Computed values

Formula, Space group, Case, Functional, Remark, Result, measured
Li2AgIn, Fm-3m, -, GGA-PBEsol, -, mean atomic volume 16.4 Å³/atom, Li2AgIn (F-43m): volume 17.74 Å³/atom (diffraction)
bcc iron, Im-3m, -, optB88-vdW, -, elastic modulus C12 157.3 GPa; elastic modulus C44 104.5 GPa; maximum spin magnetic moment on a single atom 2.124 μB; Poisson's ratio (Hill) 0.310; longitudinal sound velocity vl (polycrystalline) 6.242 km s⁻¹; polycrystalline transverse sound velocity 3.277 km s⁻¹, "C12 134.6 GPa (α), C44 117.8 GPa (single crystal, 300 K), ordered moment 2.175 μB (α, for Fe, 300 K, spin moment), Poisson's ratio 0.29 (Armco iron), longitudinal speed of sound 5.96 km/s (bulk (plate) velocity), transverse speed of sound 3.23 km/s (293 K, isotropic solid)"
Mg6AuCu, P4/mmm, -, PET-OMat-S (machine-learned potential), -, K0 48 GPa, -
anhydrous zinc sulfate, F-43m, -, GGA-PBEsol, -, length of lattice vector a 7.788 angstrom; density 2.270 g/cm3; ⟨dNN⟩ 1.541 angstrom; minimum first-shell distance around O 1.468 angstrom; maximum distance from O to its first-shell neighbors 1.468 angstrom, ZnSO4 (Pnma): density 3.8 g/cm³
cesium hexafluorohafnate, Fm-3m, at a pressure of 5 GPa, GGA-PBEsol, -, mean atomic volume 17.5 Å³/atom, Cs2HfF6 (P-3m1) at ambient pressure: volume 19.65 Å³/atom (diffraction)
ZrTiGe2Si2, F222, -1.5% biaxial strain in the (001) plane, GGA-PBEsol, -, electronic density of states near the Fermi level (within about 0.2 eV) 0.363 states/eV per atom; strain energy per atom 6.963 meV atom⁻¹; mean in-plane stress (negative in compression) -4.750 GPa, -
ordered In0.5Ga0.5P, P3m1, -, MACE-MPA-0 (machine-learned potential), -, mean atomic volume 23.9 Å³/atom, -
Sn7S2Se5, C2/m, same cell size and shape as Ge7S2Se5, GGA-PBEsol, -, electronic density of states near the Fermi level (within about 0.4 eV) 0.154 states/eV per atom, -
collapsed tetragonal Ca122, -, "(110)-plane biaxial strain: -2.4%, cell clamped out of plane", WC, -, electronic density of states near the Fermi level (within about 0.2 eV) 0.498 states/eV per atom, -
Ag2HgSiTe4, I-42m, -, GGA-PBE, -, mean atomic volume 32.3 Å³/atom, -
spinel Sn3N4, Fd-3m, -, GGA-PBEsol, -, electron band mass 0.09 m_0, -
rhombohedral perovskite lanthanum aluminum oxide, -, +2.25% [11-20] uniaxial strain, GGA-PBEsol, -, length of lattice vector a 5.348 angstrom; lattice parameter c 13.03 angstrom; density 6.505 g/cm3; ⟨dNN⟩ 2.017 angstrom; minimum first-shell distance around Al 1.890 angstrom; maximum distance from Al to its first-shell neighbors 1.920 angstrom, "unstrained LaAlO3 (perovskite, R-3c): a = 3.791 Å (298 K, pseudocubic); unstrained LaAlO3 (pseudocubic perovskite, R-3c): density 6.51 g/cm³ (single crystal, 298 K)"
manganese monosulfide, P6_3/mmc, -, GGA-PBE, -, length of lattice vector a 3.544 angstrom; lattice parameter c 5.931 angstrom; density 4.478 g/cm3; ⟨dNN⟩ 2.527 angstrom; minimum first-shell distance around S 2.527 angstrom; maximum distance from S to its first-shell neighbors 2.527 angstrom, MnS (Fm-3m): density 3990 kg/m³ (298 K)
LaSc2N3, P-3m1, same cell size and shape as YSc2N3, GGA-PBE, doubtful, electronic density of states near the Fermi level (within about 0.2 eV) 0.070 states/eV per atom, -
indium monoselenide, -, "two-dimensional crystal, -0.75% in-plane biaxial strain", HSE06@PBE, -, calculated electronic band gap 2.16 eV, -
BaAl2TiO6, R32, -, GGA-PBEsol, doubtful, mh* (harmonic average over directions) 0.969 m_0, -
Eu2Bi2O5, P21/c, -, PBE+U, -, length of lattice vector a 7.309 angstrom; length of lattice vector b 7.049 angstrom; lattice parameter c 6.399 angstrom; lattice parameter β (conventional cell) 103.6 deg, -
ordered InGa0.5Al0.5O3, R3, "(11-20)-plane biaxial strain: +1.5%, cell clamped out of plane", GGA-PBEsol, doubtful, mh* (harmonic average over directions) 1.862 m_0, -
LuLaTe6, Amm2, "uniaxial ε_[100] = +2.4%, ε⊥ = 0", PBE+D3(BJ), -, electronic density of states near the Fermi level (within about 0.2 eV) 0.273 states/eV per atom; strain energy per atom 4.968 meV atom⁻¹; axial stress under uniaxial loading (tensile positive) 2.188 GPa, -
TiSSe, P2/m, -, optB88-vdW, doubtful, electronic density of states near the Fermi level (within about 0.2 eV) 0.200 states/eV per atom, -
α-lanthanum dicarbide, -, -, MACE-MPA-0 (machine-learned potential), without LO-TO splitting, top zone-centre optical mode 1670 1/cm, -
KHSO4, P21/c, -, GGA-PBEsol, -, mean atomic volume 14.2 Å³/atom, "KHSO4 (Pbca): volume 13.96 Å³/atom (294 K, diffraction)"
TlKPb2I6, P4/mmm, -, PET-MAD-S 1.6 (machine-learned potential), -, ΔEf -0.98 eV/atom, -
ordered Hf0.75Ti0.25S2, I-42m, -, GGA-PBEsol, -, mean atomic volume 19.6 Å³/atom, -
TiCrO3, R-3, -, MACE-MPA-0 (machine-learned potential), -, mean atomic volume 11.1 Å³/atom, -
V2CP MAX phase, P6_3/mmc, -, r²SCAN, -, calculated electronic band gap 0.00 eV, -
Ca2Y2CAs2, P-6m2, -, GGA-PBEsol, -, ΔEf -0.63 eV/atom, -
Mg5HgO6, P2/m, -, GGA-PBEsol, doubtful: it includes the strain energy of another functional's geometry, ΔEf -2.27 eV/atom, -
Ti2Nb3N5, C2/m, +1% [100] uniaxial strain, PET-MAD-S 1.6 (machine-learned potential), -, strain energy per atom 0.719 meV atom⁻¹; axial stress under uniaxial loading (tensile positive) 2.283 GPa, -
ordered Zn0.5Cd0.5Te, P-4m2, under biaxial strain of +2.4% in the (001) plane, GGA-PBE, -, strain energy per atom 5.590 meV atom⁻¹; mean in-plane stress (negative in compression) 1.111 GPa, -
TiWO5, Pmn2_1, -, MACE-MPA-0 (machine-learned potential), -, mean atomic volume 13.7 Å³/atom, -
YTaP2Cl2, P-6m2, on the lattice of ScTaP2Cl2, LDA, -, electronic density of states near the Fermi level (within about 0.2 eV) 0.627 states/eV per atom, -